Calculated properties

formula, symmetry, system, lab value, method, remark, result
MgO3Ti, #160, -, MgO3Ti (R-3): volume 10.25 Å³/atom (diffraction), DFT-PBE, -, cell volume per atom 12.1 Å³/atom
InN3ScY, #156, -, -, DFT (LDA), doubtful, mh* (harmonic average over directions) 0.411 m_e
AlMo6Pt, #200, -, -, DFT-PBEsol, -, formation enthalpy -0.20 eV per atom
BiSbSe3, #8, -, -, PET-OMat-S+D3(BJ) (machine-learned potential), -, formation enthalpy -0.34 eV per atom
NZr, #187, -, NZr (Fm-3m): volume 11.99 Å³/atom (diffraction), PET-OMAD-S (machine-learned potential), -, cell volume per atom 12.1 Å³/atom
β-AgAlO2, -, +1.2% isotropic strain within the (010) plane, -, DFT-PBEsol, doubtful, εs 9.9
NbWTi2O8, Immm, -, -, DFT-r2SCAN, -, unit-cell parameter a 5.840 Å; unit-cell edge length b 6.627 Å; unit cell dimension c 6.819 Å; density 6.297 g/cm³; average nearest-neighbor distance 1.975 Å; minimum first-shell coordination distance d_min of Ti 1.961 Å
NV, #194, -, "NV (Fm-3m): shear modulus 159 GPa (isotropic average); NV (cubic, Fm-3m): Young's modulus 380 GPa (298 K)", DFT-PBEsol, -, density of electronic states g(E) within roughly 0.2 eV on either side of the Fermi level 0.472 states/eV per atom; Hill shear modulus 241.0 GPa; Young's modulus E in the Hill approximation 588.4 GPa; C11 557.8 GPa; C12 220.6 GPa; C13 198.2 GPa
FeNi3, #139, -, FeNi3 (Pm-3m): volume 11.14 Å³/atom (diffraction), MACE-MPA-0 (machine-learned potential), -, cell volume per atom 11.2 Å³/atom
AlGa2N3, #9, -3% isotropic strain within the (001) plane, -, DFT-PBE, -, cell volume per atom 10.8 Å³/atom
HfO8Si3, #5, "under uniaxial strain of +1.6% in the [001] direction, other dimensions fixed", -, PET-OMAD-S (machine-learned potential), -, E_strained − E_unstrained 0.539 meV atom⁻¹; tension-positive uniaxial stress 0.597 GPa
ordered Ge0.25Si0.75, #5, -, -, Tersoff (force field), -, cell volume per atom 22.0 Å³/atom
CsBe2BO3F2, R32, at 5 GPa, "CsBe2BO3F2 (R32) at ambient pressure: volume 13.58 Å³/atom (293 K, diffraction)", DFT-r2SCAN, -, cell volume per atom 12.3 Å³/atom
rock-salt CSi, -, -, -, DFT-PBE, -, density of electronic states g(E) within roughly 0.2 eV on either side of the Fermi level 0.139 states/eV per atom
ordered Ga0.2Al0.8As, #8, uniaxially strained by -2% along [001], -, GFN1-xTB (tight binding), -, cell volume per atom 21.9 Å³/atom
Au2HgPb, P-6m2, at 0.5 GPa, -, DFT (LDA), -, unit-cell parameter a 4.355 Å; density 14.67 g/cm³; average nearest-neighbor distance 2.797 Å; average of the 6 shortest interatomic distances from the Pb site 2.889 Å
SrCaRu2O6, I-42m, +3% biaxial strain in the (100) plane, -, MACE-MPA-0 (machine-learned potential), -, E_strained − E_unstrained 13.43 meV atom⁻¹; mean in-plane stress (negative in compression) 5.860 GPa
A15 AlMo3, -, +1.2% isotropic strain within the (001) plane, -, EAM (force field), -, cell volume per atom 16.7 Å³/atom
BiSb3Te6, #160, -, -, PET-MAD-S 1.6+D3(BJ) (machine-learned potential), -, cell volume per atom 33.4 Å³/atom
AlBN4Y2, #8, -, -, HSE06@PBE, -, theoretical bandgap energy 2.86 eV
HfN2OTi, #8, -, -, DFT-PBEsol, -, formation enthalpy -2.14 eV per atom
rhombohedral Bi, #166, -, -, DFT-r2SCAN, doubtful, density of electronic states g(E) within roughly 0.4 eV on either side of the Fermi level 0.132 states/eV per atom
ordered ZrS1.25Se0.75, #8, -, -, DFT-r2SCAN, doubtful: it includes the strain energy of another functional's geometry, formation enthalpy -1.70 eV per atom
CLi2Sr2Te, #31, -, -, DFT-PBEsol, -, "theoretical direct gap Eg,dir 0.594 eV"